ScPd4InGa2 in P4/mmm; PBEsol; volume 15.7 Å³/atom
VAuAl in P63/mmc; r2SCAN-L (remark: not the ground state); volume 16.0 Å³/atom
Na2LiAgBe4Sb4 in C2/m; PET-OMat-S (machine-learned potential); volume 20.7 Å³/atom
dolomite-type BaB2SnO6; MS1; volume 13.1 Å³/atom
ordered AuBr0.5I0.5 in P-421m, at p = 0.5 GPa; rVV10; volume 29.8 Å³/atom
RuW2AlN4 in P3m1; PET-OMat-S (machine-learned potential); volume 11.5 Å³/atom
SrNi2Sb2 in P-3m1; LDA; volume 22.2 Å³/atom
HfVN2 in I41/amd; SevenNet-0 (machine-learned potential) (remark: not the ground state); volume 10.5 Å³/atom
orthorhombic indium monosulfide; PBEsol+D3(BJ) (remark: doubtful: it relaxed to a cell whose proportions differ from the given one's by over 8%); volume 21.7 Å³/atom; vs lab value: volume 23.29 Å³/atom (diffraction)
MnCoAl in P4/nmm; PET-OMat-S (machine-learned potential); volume 11.6 Å³/atom
ordered Ta0.75Nb0.25SbO in P1; r2SCAN; volume 17.9 Å³/atom
CdSnSe in P3m1; MS-PBEl; volume 25.8 Å³/atom